Formula  Symmetry  Case  Method  Remark  Result  measured
tetragonal germania  -  -  RPBE  doubtful: it includes the strain energy of another functional's geometry  ΔH$_{f}$ -1.3 eV per atom  formation enthalpy -580.1 kJ/mol (298.15 K)
monoclinic In$_{2}$AlP$_{2}$As  Cm  (010) face, d$_{slab}$ = 8.2 Å  SCAN  doubtful: it includes the strain energy of another functional's geometry  E$_{surf}$ 0.7 J/m^2  -
WMoS4  P-6m2  Nb substituting for W, 1 in 4  r2SCAN+rVV10  doubtful: it includes the strain energy of another functional's geometry  substitution energy E$_{sub}$ -0.9 eV  -
orthorhombic TiNb$_{2}$Co$_{9}$  Cmmm  -  PET-OMat-S (machine-learned potential)  -  volume 12 Å^3/atom  -
orthorhombic ordered Sn$_{0.5}$Si$_{0.5}$O$_{2}$  Cmmm  -  SCAN  -  calculated band gap 3.1 eV  -
monoclinic ordered Mg$_{0.25}$Cd$_{0.75}$S$_{0.5}$Se$_{0.5}$  Cm  -  PET-MAD-S 1.6 (machine-learned potential)  -  lowest zone-center optical phonon frequency (negative if imaginary) 39.72 cm⁻¹  -
rhombohedral ordered In$_{0.5}$Ga$_{0.5}$Se  R3m  -  HSE06  -  calculated maximum gap around the Fermi energy 1.032 eV; calculated energy of the lowest unoccupied state relative to the highest occupied state 1.032 eV  -
Ga3AsSb2  P3m1  Mg substituting for Ga (next to 3 As and 1 Sb), 1 in 12  LDA  -  substitution energy E$_{sub}$ -0.2 eV  -
stishovite (silica)  -  neutral O monovacancy (V$_{O}$), O-rich limit, 24-atom supercell  r2SCAN  doubtful: it includes the strain energy of another functional's geometry  formation enthalpy 7.0 eV  -
tetragonal Si$_{3}$CGe$_{2}$  I$\bar{4}$m2  (100) face, d$_{slab}$ = 3.6 Å  PBEsol  -  E$_{surf}$ 0.9 J/m^2  -
rhombohedral ordered Ga$_{0.5}$Al$_{0.5}$Sb  R3m  -  PBE0@PBE  -  calculated band gap 1.2 eV  -
SrAl2Si2  P-3m1  (11-20) surface, 8.4 Å film  PBE  -  valence band maximum below the vacuum level 3.4 eV  -
rhombohedral ordered LiTa$_{0.5}$Nb$_{0.5}$O$_{3}$  R3  Ti substituting for Nb (Ti$_{Nb}$), 1 in every 4 substituted  PBEsol  -  length of lattice vector a 5.129 Å; length of lattice vector c 13.77 Å; mean dopant-site bond length (CN = 6) 1.970 Å; change in cell volume per atom -0.487 %  -
monoclinic ordered MgSi$_{0.5}$Ge$_{0.5}$O$_{3}$  Cm  -  TPSS  -  hole conductivity effective mass (directional harmonic mean) 2.774 m0  -
monoclinic ordered In$_{0.4}$Al$_{0.6}$P$_{0.4}$As$_{0.6}$  Cm  neutral antisite Al on the As sublattice (Al$_{As}$) (next to 3 Al and 1 In), 30-atom supercell, elemental reference states  LDA  -  formation enthalpy 3.3 eV  -
tetragonal BVO$_{4}$  I$\bar{4}$  F substituting for O (F$_{O}$), 1 in every 16 substituted  TPSS  -  net spin magnetisation per cell 1 μ_B; largest on-site spin moment 0.670 μ_B  -
rhombohedral ordered AlP$_{0.5}$As$_{0.25}$Sb$_{0.25}$  R3m  (11$\bar{2}$0) face, d$_{slab}$ = 8.0 Å  r2SCAN+rVV10  -  E$_{surf}$ 0.9 J/m^2  -
monoclinic ordered Zr$_{0.8}$Ti$_{0.2}$C  C2/m  neutral Zr monovacancy (V$_{Zr}$) (site 1 of 2), 30-atom host supercell  PBEsol  -  mean outward displacement of first-shell atoms from the defect site 0.102 Å; largest displacement of a host atom 0.168 Å  -
3R-niobium diselenide  -  atomically thin sheet, 2-layer-thick film  PBE+D3(BJ)  -  calculated band gap 0.0 eV  bulk NbSe2 (P63/mmc): band gap 0 eV (a metal, no gap)
rhombohedral ordered Hg$_{0.5}$Zn$_{0.5}$S$_{0.5}$Te$_{0.5}$  R3m  N substituting for S (N$_{S}$) (next to 4 Hg), 1 in every 8 substituted  PBE  -  length of lattice vector a 4.216 Å; length of lattice vector c 42.52 Å; mean dopant-site bond length (CN = 4) 2.229 Å; change in cell volume per atom -3.302 %  -
tetragonal ordered InSb$_{0.5}$As$_{0.5}$  P$\bar{4}$m2  (100) face, d$_{slab}$ = 6.8 Å  PBE  -  valence band maximum below the vacuum level 4.6 eV  -
MoPt2-type VPt2  Immm  (110) surface, 8.9 Å film  r2SCAN  -  work function Φ 5.2 eV  -
orthorhombic BaAl$_{4}$  Immm  neutral Al monovacancy (V$_{Al}$) (5-fold site), biaxially strained by -3% in the (100) plane, supercell of 25 atoms, barium-rich  PBE  -  formation enthalpy 0.8 eV  -
monoclinic antimony sulfide  C2/m  atomically thin sheet, 2-layer-thick film  PBE+D3(BJ)  -  EA 4.8 eV  -
MoP  P-6m2  -  PBE  -  length of lattice vector a 3.244 Å; length of lattice vector c 3.194 Å; density ρ 7.240 g/cc; average nearest-neighbour interatomic distance 2.461 Å; shortest nearest-neighbor distance 2.461 Å  a = 3.23, c = 3.2 Å (WC type), density 7.34 g/cm³ (hexagonal, 298 K)
tetragonal LaCoSi  P4/nmm  (100) face, d$_{slab}$ = 8.0 Å  LDA  -  calculated band gap 0.0 eV  -
LaIrSi3  I4mm  (100) surface, 6.4 Å film  vdW-DF2  doubtful: it includes the strain energy of another functional's geometry  E$_{surf}$ 0.9 J/m^2  -
orthorhombic ordered W$_{0.5}$Mo$_{0.5}$  Cmmm  (010) face, d$_{slab}$ = 11.1 Å  PBE  -  work function Φ 4.6 eV  -
zinc-blende titanium carbide  -  (110) face, d$_{slab}$ = 11.7 Å  HSE06  -  calculated band gap 0.8 eV  -
SiSn  Cm  Ge substituting for Si (site 5 of 5), 1 in 15  r2SCAN  -  substitution energy E$_{sub}$ -0.2 eV  -
CoAl6  Immm  (010) surface, 5.6 Å film  PBE  -  average nearest-neighbour interatomic distance 2.569 Å; geometric slab thickness excluding atomic radii 4.293 Å; shortest nearest-neighbor distance 2.415 Å  -
tetragonal Mg$_{2}$AsH  P4/mmm  neutral H self-interstitial (H$_{i}$), 32-atom supercell, elemental reference states  PBE  doubtful: it includes the strain energy of another functional's geometry  formation enthalpy 2.0 eV  -